First-principles data

We ran r2SCAN, with faces that a learned potential relaxed and DFT didn't on SnZr2H3 (P-3m1, #164) and found that its E_form of a 5 nm particle from MLFF-relaxed slabs not re-relaxed in DFT is -0.369 eV atom⁻¹.
We ran DFT-r2SCAN on rock-salt AgO(111) surface and found that its work function is 6.1 eV.
When GaP, doped with 10^17.05 cm⁻³ Zn, grown at 800 °C with anion share 0.7 is calculated with HSE (33% exact exchange) defect energies in mass action (remark: in holes, at the solubility limit), the log10 of the maximum achievable doping in cm⁻³ is 18.84.
When ψ-In2Au3 is calculated with r2SCAN+rVV10, the E_f is -0.2 eV atom⁻¹.
When Fe3GaAlB3 (Cmcm) is calculated with DFT-r2SCAN, the highest magnetic moment on any atom is 1.65 μB, the spontaneous magnetization is 0.00 T, the spin polarization ratio at the Fermi energy (absolute value) is 0.0 % and the E(lowest non-FM order) − E(FM) is -13 meV per magnetic atom.
As measured, Cu2Mg (Fd-3m) has a formation enthalpy of -35 kJ/mol (by solution calorimetry in liquid aluminium). We ran DFT-r2SCAN on Cu2Mg (Fd-3m, #227) and found that its E_f is -0.1 eV atom⁻¹.
We ran r2SCAN+rVV10 on BaGaSn (P63/mmc) and found that its calculated density is 5.75 g/cm3, its ΔE vs. competing phases is -3 meV/atom, its cohesive energy (E_coh) is 3.60 eV atom⁻¹ and its total density of states (TDOS) at EF is 0.44 per eV per atom.
We ran r2SCAN+rVV10 on fluorite-type TiH2(111) surface and found that its E_surf is 1.6 J/m².
When TaTl3Se4(110) surface (I-43m, #217) is calculated with r2SCAN+rVV10, the semilocal ionisation potential IP = E_vac − EV is 5.41 eV and the E_vac − E_CBM (semilocal DFT) is 2.99 eV.
We ran DFT-r2SCAN on Au3Sc4BaGe(001) surface (P4/nmm, #129) and found that its E_surf is 0.3 J/m².
We ran DFT-r2SCAN on AgBa2Ge (Amm2, #38) (remark: the magnetic order is undecided) and found that its net magnetic moment μ is 0.2 Bohr magnetons per atom.
When MgCa2H6 (P-3m1, #164) is calculated with DFT-r2SCAN, the calculated density is 1.97 g/cm3, the ΔE vs. competing phases is 42 meV/atom and the cohesive energy (E_coh) is 2.71 eV atom⁻¹.